Simulation summary

NaLi2LaH6 (Fm-3m) / PBE / cell volume per atom: 10 Å³/atom
Pb2MgMoO6 (R3) / r2SCAN / cell volume per atom: 13 Å³/atom
SrCu2O2 (I41/amd) / r2SCAN / cell volume per atom: 15 Å³/atom
GaSbO₄ (P2₁/c) / r2SCAN+rVV10 / cell volume per atom: 11 Å³/atom
AuGaO₂ (P6₃/mmc) / r2SCAN+rVV10 / cell volume per atom: 12 Å³/atom
Ca2AsI (R-3m) / r2SCAN+rVV10 / cell volume per atom: 30 Å³/atom; vs measured: volume 31.10 Å³/atom (diffraction)
CoAuO₂ (R3̄m) / r2SCAN+rVV10 / cell volume per atom: 11 Å³/atom
CsBr₂F (P4/mmm) / r2SCAN / cell volume per atom: 34 Å³/atom
KNdTe₂ (R3̄m) / r2SCAN+rVV10 / cell volume per atom: 37 Å³/atom; vs measured: volume 36.97 Å³/atom (diffraction)
KPtAl (P4/nmm) / r2SCAN+rVV10 / cell volume per atom: 24 Å³/atom
baddeleyite-type NbON / r2SCAN+D4 / cell volume per atom: 11 Å³/atom; vs measured: volume 10.65 Å³/atom (diffraction)
zinc-blende BeS (F-43m) / r2SCAN+rVV10 / cell volume per atom: 14 Å³/atom
Rb₂Zn₅O₆ (P4̄m2) / r2SCAN+rVV10 / cell volume per atom: 14 Å³/atom
YPd₂P₂ (I4/mmm) / PBE / cell volume per atom: 17 Å³/atom
YNb₂N₄ (C2/m) / r2SCAN / cell volume per atom: 13 Å³/atom
YPd₂Ga (Pnma) / r2SCAN / cell volume per atom: 18 Å³/atom
ZnHfF₆ (R3̄) / r2SCAN+rVV10 / cell volume per atom: 13 Å³/atom
BaLa₃Ga₅Al (Amm2) / r2SCAN / cell volume per atom: 27 Å³/atom
Y₃InO₆ (Pcca), non-spin-polarized / r2SCAN / cell volume per atom: 14 Å³/atom
CsCuO (Cmcm) / r2SCAN+rVV10 / cell volume per atom: 25 Å³/atom; vs measured: volume 25.60 Å³/atom (diffraction)
PtTeIBr (P2₁/m) / optB86b-vdW / cell volume per atom: 28 Å³/atom
Dion–Jacobson phase CsSr₂Nb₃O₁₀ / r2SCAN / cell volume per atom: 15 Å³/atom; vs measured: volume 14.71 Å³/atom (diffraction)
Tl3SbS3 (R3m) / r2SCAN+rVV10 / cell volume per atom: 28 Å³/atom
ZnF2 (P3121) / r2SCAN / cell volume per atom: 13 Å³/atom; vs measured: ZnF2 (P42/mnm): volume 11.55 Å³/atom (diffraction)